DFT results

Calculations on MnFeB2 [I4_1md] with GGA-PBEsol yield a magnetization M of 0.8 μB/atom. Experimentally, MnFeB2 (alloy, Pnma) has a saturation moment per atom of 0.6816 μB (magnetometry).
With r²SCAN, we obtain for Be4AlO4N [P1] a modulus of rigidity (G) of 137 GPa and an elastic modulus of 337 GPa.
Calculations on Au2SbO3 [P-1] with r2SCAN+rVV10 yield a volume of 13 Å^3/atom.
Calculations on iron mononitride [P6_3/mmc] with r²SCAN yield a largest site-resolved magnetic moment of 3.35 μB, a μ_0M of 0.00 T, an absolute value of the spin polarization at E_F of 0.00 % and an energy of the lowest non-ferromagnetic order relative to the ferromagnetic state of -183.5 meV per magnetic atom.
Calculations on ErYO2(SeO4) [P2_1/m] with r2SCAN+rVV10 (remark: 4f moments left out) yield a magnetization M of 0.0 μB/atom.
Calculations on AlTiTaN4 [Pmc2_1] with r²SCAN yield a formation enthalpy of -1.3 eV per atom.
With r²SCAN, we obtain for Sr4Sb2O9 [P21/c] a formation enthalpy of -2.5 eV per atom.
Calculations on ZnInAsTe [R3m] with r2SCAN+rVV10 yield a density of 5.64 g/cm3, an energy relative to competing phases of 10 meV atom⁻¹ and a cohesive energy of the solid of 2.91 eV per atom.
With r2SCAN+U, we obtain for MnFe2F9 [C2/c] a density of 3.16 g/cm3 and an energy relative to competing phases of 24 meV atom⁻¹.
Calculations on FeOsO4 [Pnc2] with HSE06 fit to orders, Monte Carlo (remark: classical, and 1140 K with the quantum factor) yield a T_N from exchange constants fitted to HSE06 energies of spin configurations of 735 K.
Calculations on MnMoO6 [Pc] with r²SCAN yield a density of 4.35 g/cm3, an energy relative to competing phases of 296 meV atom⁻¹, a cohesive energy of the solid of 4.73 eV per atom and a DOS(E_F) of 0.24 per eV per atom.
With HSE, we obtain for LaPtNbO6 [P-1] a formation enthalpy of -2.3 eV per atom.
Calculations on boron subarsenide [Pmna] with r2SCAN+rVV10 yield a computed VBM–CBM gap of 1.0 eV. Measurements on B6As (R-3m) find a band gap of 3.47 eV (0 K, photoluminescence at 8-294 K).
With r2SCAN+rVV10, we obtain for Cu3Ga2Sb3 [P2_1/c] a magnetization M of 0.0 μB/atom.
Calculations on NaZnAl2N3 [Pnnm] with r²SCAN yield a volume of 12 Å^3/atom.
With GGA-PBEsol, we obtain for a ScTi4Co3Pd12(10-11) slab [R3m] a surface energy per unit area of 2.1 J/m^2.
With r²SCAN, we obtain for Ba2Al2Te5 [Pbca] a formation enthalpy of -1.3 eV per atom.
Calculations on BaVC [P2/c] with r²SCAN (remark: the magnetic order is undecided) yield a magnetization M of 0.0 μB/atom.
With r²SCAN, we obtain for LiMnSe2 [Pbcn] a B_0 of 59 GPa.
With r²SCAN, we obtain for SrLa2CuO5 [P4/mbm] a volume of 15 Å^3/atom.
Calculations on NbV7Te8 [C2/m] with r2SCAN+rVV10 yield a volume of 23 Å^3/atom.
Calculations on Ca3La2N4 [Cm] with r²SCAN yield a formation enthalpy of -1.2 eV per atom.
With r²SCAN, we obtain for Co6Ni4Pd3Cu11 [P4mm] a volume of 12 Å^3/atom.
Calculations on the (010) surface of Bi2Mg10Te7 [Imm2] with r2SCAN+rVV10 yield a surface energy per unit area of 0.4 J/m^2.
Calculations on MnNi4 [I4/m] with r²SCAN yield a B_0 of 188 GPa.
With r2SCAN+rVV10, we obtain for PtMoO5 [Cmcm] a density of 7.34 g/cm3, an energy relative to competing phases of 160 meV atom⁻¹ and a cohesive energy of the solid of 5.09 eV per atom.
Calculations on Ni2WO5 [P4mm] with r2SCAN+U yield a magnetization M of 0.0 μB/atom.
With r2SCAN+rVV10, we obtain for HfOsTe [F-43m] a density of 13.32 g/cm3, an energy relative to competing phases of 290 meV atom⁻¹, a cohesive energy of the solid of 6.39 eV per atom and a DOS(E_F) of 0.01 per eV per atom.
With HSE, we obtain for SrTiIrO6 [P312] a computed minimum direct energy gap of 2.13 eV.
Calculations on TiMo6Co [R-3m] with r²SCAN yield a modulus of rigidity (G) of 110 GPa and an elastic modulus of 287 GPa.
With r²SCAN, we obtain for ZrGa3 [I4/mmm] (no spin) a formation enthalpy of -0.5 eV per atom.
Calculations on Mn7Rh8Sb [Pm-3m] with r2SCAN+rVV10 yield a formation enthalpy of -0.5 eV per atom.